With DFT (r2SCAN), we obtain for monoclinic Pr₄Pd₁₀In₂₁ (C2/m) a closest Pd–In contact distance of 2.66 Å and a closest Pr–In contact distance of 3.20 Å.
Calculations on rhombohedral La₃Co₂ (R-3c) with DFT (r2SCAN) yield a reflectance at 450 nm of 60 %, a reflectance at 550 nm of 61 %, a reflectance at 633 nm of 57 % and a reflectance at 650 nm of 58 %.
With DFT (r2SCAN), we obtain for YMg2CBi (P4/mmm) a bare conduction-electron plasma energy Ep of 2.09 eV, a lowest bare plasma energy over all polarisations of 1.60 eV, a lowest plasmon frequency of 14.86 eV, a solar energy absorption of an opaque layer of 55 %, a visible light transmittance of a 10 nm film of 21 % and a hyperbolic bandwidth of 0.00 eV.
Calculations on W4BeB3 (Pmm2) with DFT (r2SCAN) yield an Im ε_inter at ħω = 3 eV of 14 and an Im ε_inter at ħω = 5 eV of 13.
With DFT (r2SCAN), we obtain for tetragonal KTl(SH)₂ (I4/m) a 3p orbital population per K atom (occupied states) of 6.0, a K 3p-band center vs. VBM (occupied states) of -13.36 eV, a 6s orbital population per Tl atom (occupied states) of 1.9, a Tl 6s-band center vs. VBM (occupied states) of -4.09 eV, a 6p orbital population per Tl atom (occupied states) of 1.0 and a 1s orbital population per H atom (occupied states) of 0.5.
With DFT (r2SCAN), we obtain for HfCoZn (Cmcm) an average atomic basin volume of hafnium from Bader analysis of 14.2 Å³, an average atomic basin volume of cobalt from Bader analysis of 16.5 Å³ and an average atomic basin volume of zinc from Bader analysis of 13.8 Å³.
Calculations on Sc2Rh4Ir2C (I4/mmm) with DFT (r2SCAN) yield a principal component of the electric field gradient at the carbon site of -0.78 ×10²¹ V/m² and an electric field gradient asymmetry η at the carbon nucleus of 0.00.
With DFT (r2SCAN), we obtain for hexagonal ScHf₃Ti₂ (P-62m) a closest Hf–Ti contact distance of 3.03 Å and a closest Sc–Hf contact distance of 3.10 Å.
With hybrid DFT (HSE06), we obtain for monoclinic barium tellurite (P2₁/c) a calculated minimum direct band gap of 5.17 eV, a calculated band gap with SOC of 5.14 eV and a calculated direct gap Eg,dir with spin-orbit coupling included of 5.15 eV. When it is measured, the smallest direct gap is 4.3 eV (powder, diffuse reflectance) and the band gap is 4.2 eV (powder, diffuse reflectance).
With r2SCAN+rVV10, we obtain for trigonal KCeHgCl₆ (P-31c) a 3p orbital population per K atom (occupied states) of 6.0, a K 3p-band center vs. VBM (occupied states) of -13.55 eV, a 5d orbital population per Ce atom (occupied states) of 1.5, a 4f orbital population per Ce atom (occupied states) of 1.2, a Ce 4f-band center vs. VBM (occupied states) of -0.35 eV and a 5d orbital population per Hg atom (occupied states) of 10.
With DFT (r2SCAN), we obtain for monoclinic MgPdSi (P2₁/c) a reflectance at 450 nm of 51 %, a reflectance at 550 nm of 50 %, a reflectance at 633 nm of 53 % and a reflectance at 650 nm of 53 %.
Calculations on Fe3Rh5 (Cmmm) with DFT (r2SCAN) yield an elastic constant C11 of 278 GPa, an elastic constant C12 of 208 GPa, an elastic constant C13 of 208 GPa, an elastic constant C22 of 307 GPa, an elastic constant C23 of 141 GPa and an elastic constant C33 of 300 GPa.